* CoPdSi2 (space group P21/m), strained +2.4% in shear between [100] and [010]: DFT-PBE calculated band gap Eg 0.0 eV
* Y4Cr3B6 (space group R-3m): DFT-PBE largest local magnetic moment (spin contribution) 2.000 Bohr magnetons
* Pb2HfSnO6 (space group Pmm2), using the Pb2TiSnO6 cell parameters: DFT-PBEsol average nearest-neighbour interatomic distance 2.101 Å, average Hf-site bond length (5 nearest neighbors) 2.007 Å
* Pb2SnTiO6 (space group P4/mmm), 6 GPa: CHGNet 0.3.0 (machine-learned potential) cell volume per atom 13 A^3/atom
* TiNbGe2 (space group Cmmm), 2.5 GPa: DFT-r2SCAN a-axis lattice constant 3.631 Å, b-axis length 4.699 Å, length of lattice vector c 7.556 Å, crystallographic density Dx 7.369 g/cm^3, average nearest-neighbour interatomic distance 2.601 Å, shortest bond length from Ti to its first coordination sphere 2.582 Å
* HgZn5STe5 (space group P3m1): DFT (LDA) cell volume per atom 26 A^3/atom
* Cu2ZnGeTe4 (space group I-42m), ε_biax = -0.5% in the (001) plane: DFT-PBEsol elastic strain energy 0.318 meV per atom, mean in-plane stress σ∥ (positive = tensile) -0.342 GPa
* Sr2ZnMoO6 (space group Fm-3m): DFT (LDA) calculated band gap Eg 1.9 eV [experiment: Sr2ZnMoO6 (I4/m): band gap = 2.7 eV (powder, diffuse reflectance)]